Calculated properties

Crystal	Symmetry	System	Theory	Remark	Result	experimental value
BiNbO$_{4}$	P$\bar{1}$	Cu at the Bi position (7-fold site), on 1 of 4 sublattice sites	BEEF-vdW	doubtful	calculated widest band gap in the vicinity of the Fermi level 1.944 eV	BiNbO4 (P-1): optical gap = 3.36 eV (at an unstated temperature, by diffuse reflectance, on a polycrystal)
ordered Ga$_{0.8}$Al$_{0.2}$P$_{0.6}$Sb$_{0.4}$	Cm	In at the Ga position (site 2 of 4), on 1 of 12 sublattice sites	HSE06	-	calculated widest band gap in the vicinity of the Fermi level 1.105 eV; calculated gap between the highest occupied and lowest unoccupied levels 1.105 eV	-
Zr4CO	Pnc2	neutral O interstitial, 24-atom cell, from the pure elements	r²SCAN	-	defect formation enthalpy ΔH$_{f}$ -5.5 eV	-
cotunnite HfO$_{2}$	-	Sr at the Hf position, on 1 of 16 sublattice sites	r²SCAN	doubtful	ΔE$_{sub}$ 7.5 eV	-
YTlSSe	P6$_{3}$mc	-	r²SCAN	-	cell volume per atom 28 Å^3/atom	-
ordered Cd$_{0.75}$Hg$_{0.25}$S$_{0.75}$Se$_{0.25}$	Cm	Au at the Hg position, on 1 of 4 sublattice sites	r2SCAN+D3(BJ)	doubtful: it includes the strain energy of another functional's geometry	ΔE$_{sub}$ 1.5 eV	-
Mg6ZnAl	P-6m2	Sn substituting for Al, 1 in 6	HSE03	-	electronic density of states near the Fermi level (within about 0.4 eV) 0.342 states/eV per atom	-
CaGe$_{2}$P$_{2}$	R$\bar{3}$m	-	rVV10	-	electronic density of states near the Fermi level (within about 0.4 eV) 0.105 states/eV per atom	-
Ga3B2P3Sb2	R3m	(11-20) surface, 7.5 Å film	HSE06	-	calculated band gap 1.2 eV	-
Ca$_{2}$Cu$_{4}$PtGe$_{3}$	P$\bar{4}$m2	neutral Ge vacancy defect (4-fold site), 30-atom simulation cell, with respect to the elemental phases	PET-OMAD-S (machine-learned potential)	-	defect formation enthalpy ΔH$_{f}$ 1.8 eV	-
Hf$_{5}$ZrSn$_{2}$Ge	Amm2	-	vdW-DF2	-	electronic density of states near the Fermi level (within about 0.4 eV) 0.565 states/eV per atom	-
orthorhombic MgGeN$_{2}$	-	Ir at the Ge position, on 1 of 8 sublattice sites	PBEsol	doubtful: two programs disagree under PBEsol	ΔE$_{sub}$ 5.0 eV	-